DFT results

SrGaSiH (P3m1)
functional: LDA
volume: 17.5 Å³/atom
measured: volume 19.00 Å³/atom (diffraction)

magnesite (magnesium carbonate) (R$\bar{3}$c)
functional: PBEsol
remark: without LO-TO splitting
top optical phonon: 1448 cm-1
measured: highest zone-centre phonon 1446 cm⁻¹ (single crystal, Raman)

HfV2NbN4 (P-6m2)
functional: WC
density of states within about 0.2 eV of the Fermi level: 0.268 states/eV per atom

rock salt lithium chloride (Fm$\bar{3}$m)
functional: PBEsol
volume: 16.3 Å³/atom
measured: volume 17.00 Å³/atom (diffraction)